{"compound": "ordered Ga0.5Sc0.5N", "space_group": "Cm, no. 8", "method": "DFT-LDA", "ΔHf [eV atom⁻¹]": -1.57}
{"compound": "Ga2 Se2 Te1", "space_group": "R3m, no. 160", "method": "rev-vdW-DF2", "crystallographic density Dx [g/cm^3]": 5.941, "nearest-neighbor distance averaged over all atoms [Å]": 2.644, "lattice parameter along the a axis [Å]": 3.783, "c [Å]": 28.76, "average Ga-site bond length (6 nearest neighbors) [Å]": 2.711}
{"compound": "Co3 Ni2 Pd2", "space_group": "R3m, no. 160", "system": "biaxially strained by +1.6% in the (0001) plane", "method": "r2SCAN meta-GGA", "N(E) within ~0.2 eV of EF [states/eV per atom]": 0.957, "spin polarization around the Fermi energy [%]": -68.98, "maximum spin magnetic moment on a single atom [Bohr magnetons]": 2.105}
{"compound": "Sb2Te3", "system": "sheet, +4% uniaxial strain in its plane, at right angles to a shortest lattice vector", "method": "PBE+D3(BJ)", "electron affinity [eV]": 4.00}
{"compound": "Co5 Fe7 Ni2", "space_group": "P2/m, no. 10", "system": "biaxially strained by +2% in the (001) plane", "method": "r2SCAN meta-GGA", "N(E) within ~0.4 eV of EF [states/eV per atom]": 0.638, "spin polarization around the Fermi energy [%]": -60.07, "maximum spin magnetic moment on a single atom [Bohr magnetons]": 3.008}
{"compound": "EuGe2-type barium disilicide", "system": "at 1 GPa", "method": "PET-OMAD-S (machine-learned potential)", "volume per atom [Å3/atom]": 24.1, "measured": "BaSi2 (P-3m1) at ambient pressure: volume = 25.20 Å³/atom (diffraction)"}
{"compound": "C2 Sn1 Ta1", "space_group": "P6_3mc, no. 186", "system": "at 5 GPa", "method": "DFT (PBEsol)", "N(E) within ~0.2 eV of EF [states/eV per atom]": 0.306}
{"compound": "ordered AlP0.25As0.25Sb0.5", "space_group": "Pm, no. 6", "method": "DFT (PBE)", "average Al-site bond length (4 nearest neighbors) [Å]": 2.567}
{"compound": "Zn2SnGeN4", "space_group": "Pc", "system": "-2% uniaxial strain along [100]", "method": "DFT (PBEsol)", "longest Ge–neighbour distance in the first coordination sphere [Å]": 1.898, "⟨ε⊥⟩ [%]": 0.500}
{"compound": "FeSe (iron selenide)", "system": "two-dimensional (2D) nanosheet, +1.5% in-plane biaxial strain", "method": "MACE-MPA-0 (machine-learned potential)", "minimum optical phonon frequency ω_min at the Γ point (imaginary modes negative) [cm^-1]": 103.3}
{"compound": "Hf1 O8 V1 Zr2", "space_group": "Amm2, no. 38", "method": "r2SCAN+rVV10", "remark": "doubtful", "spin polarization around the Fermi energy [%]": 99.96}
{"compound": "ordered AlSb0.5P0.5", "space_group": "P-6m2, no. 187", "method": "PBE+D3(BJ)", "theoretical band gap [eV]": 0.00}